First-principles data

Within GGA-PBEsol, IrCuAl4 (space group I422, #97) is found to have a volume of 15 Å³ per atom. Within MS-PBEl, WCu4Al (space group Cmmm, #65) is found to have a density of states within about 0.2 eV of the Fermi level of 0.521 states/eV per atom. Within r²SCAN, elemental silicon-III (pressure: 4 GPa) is found to have a volume of 18 Å³ per atom. In the lab, Si (Ia-3) at ambient pressure shows a volume of 18.26 Å³/atom (diffraction). irarsite (IrAsS) (space group P213, #198) was studied in DD-r²SCANH, where its calculated smallest direct gap equals 2.815 eV. AgCu (space group P63/mmc, #194) (with the lattice vectors of SnCu) was studied in M06-SX, where its density of states within about 0.2 eV of the Fermi level equals 0.210 states/eV per atom and its mean Fermi velocity equals 11.34 10⁵ m/s. Within PET-OMat-S (machine-learned potential), LaCo4Al3 (space group R-3m) is found to have a lowest optical phonon at the zone centre (negative if imaginary) of 85.17 cm⁻¹. ZrSiC2 (space group P3m1, #156) was studied in r²SCAN (remark: doubtful), where its hole mass (harmonic mean over directions) equals 0.425 m_e. Within r²SCAN+D3(BJ), Cu2SnCl6 (space group R3, #146) (remark: without LO-TO splitting) is found to have a top optical phonon of 296 cm⁻¹.